Simulation summary

Q: What does PBE give for InAlGaP$_3$(11$\bar{2}$0) surface (P3m1, No. 156) (t$_{film}$ = 4.0 Å) (remark: doubtful: it includes the strain energy of another functional's geometry)?
A: The surface energy is 0.56 J/m².

Task: estimate the PBE result for TiHfSi$_4$(110) surface (F222, No. 22) (t$_{film}$ = 4.2 Å).
Answer: density of states within about 0.2 eV of the Fermi level 0.466 states/eV per atom

Task: estimate the PBE+D3(BJ) result for a 2D form of PtS$_2$ (P$\bar{3}$m1, No. 164) (3-layer).
Answer: ionization potential 5.41 eV

Task: estimate the PBE0@PBE result for carbon replacing nitrogen (site 2 of 2) in beta-Ge$_3$N$_4$ (P6$_3$/m, No. 176) (site fraction 1/16) (remark: doubtful).
Answer: calculated widest gap near the Fermi level 2.507 eV

Task: estimate the LDA result for BiAlNi$_2$ (Pmn2$_1$, No. 31).
Answer: density of states within about 0.4 eV of the Fermi level 0.493 states/eV per atom

Q: What does PBEsol+D3(BJ) give for Ga$_3$AsSb$_2$(100) surface (I$\bar{4}$m2, No. 119) (t$_{film}$ = 4.2 Å)?
A: The calculated smallest direct gap is 0.843 eV.

Task: estimate the r2SCAN result for MoVTi$_2$N$_2$(100) surface (Imm2, No. 44) (t$_{film}$ = 4.0 Å).
Answer: density of states within about 0.2 eV of the Fermi level 0.764 states/eV per atom

Q: What does PBEsol give for Ga$_4$PAs$_3$(010) surface (Cm, No. 8) (t$_{film}$ = 6.0 Å)?
A: The calculated band gap is 0.21 eV.
When Ga4PAs3 (alloy, F-43m) is measured, the band gap is 1.72 eV (film, photoluminescence).

Q: What does PBE give for CuNiCo(110) surface (I4mm, No. 107) (t$_{film}$ = 7.0 Å)?
A: The work function is 4.50 eV.

Q: What does r2SCAN give for the (100) surface of GeSi2C2Sn (I-4m2) (5.2 Å film)?
A: The calculated band gap is 0.00 eV.

Task: estimate the PBE result for DyCoSi (Pnma).
Answer: energy of formation -0.69 eV per atom

Q: What does PET-OMat-S (machine-learned potential) give for CoNiPtSi₆ (Imm2, orthorhombic)?
A: The transverse speed of sound in a polycrystal is 2.591 km/s and the elastic Debye temperature is 361.0 K.

Q: What does PBEsol give for YSc2In3N6 (P3m1)?
A: The lattice constant a is 3.293 Å and the lattice constant c is 15.83 Å.

Task: estimate the r2SCAN result for Cd$_4$S$_2$TeSe (Pm, No. 6).
Answer: bulk modulus 52 GPa

Q: What does PBEsol give for Ga$_2$InAl$_3$As$_6$ (P1, No. 1)?
A: The volume is 23.6 Å³ per atom.

Task: estimate the PBEsol result for FeB$_4$ (Pnnm, No. 58).
Answer: volume 7.0 Å³ per atom
Experimentally, it has a volume of 7.28 Å³/atom (diffraction).

Q: What does PET-OMAD-S (machine-learned potential) give for NbTi$_2$N$_3$ (I4/mmm, No. 139)?
A: The bulk modulus is 259 GPa.

Q: What does PBEsol give for lead replacing gallium in GaIn$_3$O$_6$ (R3, No. 146) (site fraction 1/4)?
A: The calculated gap between filled and empty levels is 0.000 eV.

Task: estimate the PBE result for Au$_2$RbCsSe$_2$(010) surface (Amm2, No. 38) (t$_{film}$ = 7.2 Å).
Answer: electron affinity 2.57 eV

Q: What does HSEsol give for a neutral sulfur-site vacancy in a sheet of WS$_2$ (36-atom supercell)?
A: The ionization potential is 6.17 eV.

Task: estimate the HSE06@PBE result for Se substituting for S (site 1 of 2) in InGaS3 (R32) (1 in 18) (remark: doubtful).
Answer: calculated widest gap near the Fermi level 1.308 eV and calculated gap between filled and empty levels 1.308 eV
As measured, undoped InGaS3 (P61) has a band gap of 2.73 eV (imaging spectroscopic ellipsometry).

Q: What does LDA give for the (110) surface of Fe3Sn (Fm-3m) (6.3 Å film)?
A: The work function is 4.61 eV.

Task: estimate the LDA result for Na$_2$SiO$_3$ (Cmc2$_1$, No. 36).
Answer: calculated band gap 3.78 eV

Task: estimate the PBEsol result for InSc$_3$N$_4$ (I4/mmm, No. 139).
Answer: lattice constant a 4.516 Å and lattice constant c 9.069 Å

Task: estimate the PBE result for a neutral Sb-on-Al antisite in Al4Sb3As (P-43m) (32-atom cell, from the pure elements).
Answer: defect formation energy 1.68 eV

Task: estimate the MACE-MPA-0 (machine-learned potential) result for RuTiSn$_2$Ba$_4$O$_{12}$ (I4/mmm, No. 139).
Answer: volume 14.0 Å³ per atom

Q: What does r2SCAN+rVV10 give for Sb substituting for Mo in NbMoS2Se2 (P-6m2) (1 in 4)?
A: The lattice constant a is 3.406 Å, the lattice constant c is 12.47 Å, the mean distance from the doped site to its 6 nearest neighbours is 2.679 Å and the change in volume per atom is 3.737 %.

Q: What does PET-MAD-S 1.6 (machine-learned potential) give for Sb$_2$STe$_2$ (P2$_1$/m, No. 11)?
A: The bulk modulus is 20 GPa.

Task: estimate the r2SCAN+rVV10 result for the (10-10) surface of hcp Cd (P63/mmc) (7.6 Å film) (remark: doubtful: it includes the strain energy of another functional's geometry).
Answer: surface energy 0.62 J/m²
Experimentally, Cd (phase not stated) has a mean surface energy of 0.67 J/m² (573 K).

Q: What does PBE+D3(BJ) give for a 2D form of MoWSe$_2$Te$_2$ (Pm, No. 6) (1L)?
A: The mean distance to the nearest neighbour is 2.593 Å, the height between the outermost atoms is 3.778 Å, the lattice constant a is 3.387 Å and the lattice constant b is 5.844 Å.

Task: estimate the PBE result for the (010) surface of CrVP2 (Imm2) (4.7 Å film) (remark: doubtful).
Answer: work function 4.68 eV

Task: estimate the PBEsol result for Ga$_3$As$_2$Sb(010) surface (Cc, No. 9) (t$_{film}$ = 7.1 Å).
Answer: mean distance to the nearest neighbour 2.459 Å, distance between the film's outermost nuclei 5.638 Å and shortest distance between two atoms 2.397 Å